Crystal & Space group & Case & experiment & Method & Remark & Result \\
\hline
zinc oxide & P3m1 & - & ZnO (P63mc): highest zone-centre phonon = 551.7 cm⁻¹ (single crystal, 10 K, inelastic neutron scattering) & SevenNet-0 (machine-learned potential) & without LO-TO splitting & maximum zone-center phonon frequency (no LO-TO splitting) 528 1/cm \\
ScCuOTe & P4/nmm & - & - & r2SCAN meta-GGA & - & stiffness matrix element C33 139.9 GPa; stiffness matrix element C44 19.44 GPa; Poisson's ratio (Voigt–Reuss–Hill average) 0.325; isotropic aggregate V$_{P}$ 4.689 km s⁻¹; polycrystalline transverse sound velocity 2.386 km s⁻¹; Debye characteristic temperature from elastic data 310.3 K \\
SrNi$_{2}$Al$_{3}$ & P6/mmm & - & - & DFT-LDA & - & DOS within ~0.2 eV of E$_{F}$ 0.814 states/eV per atom \\
In$_{4}$Al$_{2}$NSbAs$_{4}$ & Pm & +1.5% uniaxial strain along [100], other dimensions held & - & r2SCAN meta-GGA & - & total energy per atom referenced to zero strain 1.957 meV per atom; longitudinal stress in uniaxial tension (+) or compression (−) 1.663 GPa \\